* CuZr [Cm, monoclinic], biaxial ε∥ = -2%, (010) plane: DFT (PBEsol) lattice constant a 6.271 Å, lattice constant b 8.318 Å, lattice constant c 5.277 Å, density 7.769 g/cm³, mean distance to the nearest neighbour 2.624 Å, shortest distance from Zr to its first shell of neighbours 2.676 Å; vs experiment: unstrained CuZr (amorphous): density = 7.3 g/cm³
* B3 AlSb: DFT (PBE) shear modulus (Hill average) 28.75 GPa, Young's modulus (Hill average) 72.25 GPa, elastic constant C11 76.48 GPa, elastic constant C12 35.94 GPa, elastic constant C44 36.34 GPa; vs experiment: shear modulus = 33 GPa (polycrystal, 298 K), Young's modulus = 79.4 GPa (zincblende, isotropic polycrystal average), C11 = 87.69 GPa (single crystal, 298 K), C12 = 44.3 GPa (cubic ZnS structure), C44 = 41.55 GPa (sphalerite, 300 K, ultrasonic wave propagation)
* RbKLu₂S₄ [C2/m, monoclinic]: DFT (PBE) density 4.833 g/cm³, mean distance to the nearest neighbour 2.848 Å, lattice constant a 15.21 Å, lattice constant b 3.988 Å, lattice constant c 6.909 Å, β of the conventional cell 98.65 °
* akimotoite (MgSiO₃) [R3̄, rhombohedral]: r²SCAN+rVV10 theoretical smallest direct gap 7.229 eV; vs experiment: MgSiO3 (enstatite, Pbca): band gap = 8.8 eV (300 K, normal-incidence specular reflectance)
* Ag2HgTiO4 [P-3m1]: DFT (PBEsol) volume 14 Å³/atom
* SnNbS₂Se₂ [P6̄m2, hexagonal], under 1.5 GPa: PBE+D3(BJ) lattice constant a 3.482 Å, lattice constant c 11.72 Å, density 5.852 g/cm³, mean distance to the nearest neighbour 2.602 Å, mean distance from the Sn site to its 6 nearest neighbours 2.701 Å
* RuNiCu [P3m1]: DFT (PBE) density 9.947 g/cm³, mean distance to the nearest neighbour 2.538 Å, lattice constant a 2.612 Å, lattice constant c 6.309 Å, mean distance from the Ru site to its 12 nearest neighbours 2.611 Å
* SrPSe₃ [P2₁/c, monoclinic], biaxial ε∥ = +1.5%, (001) plane: DFT (PBE) volume 28 Å³/atom; vs experiment: unstrained SrPSe3 (P21/c): volume = 26.68 Å³/atom (diffraction)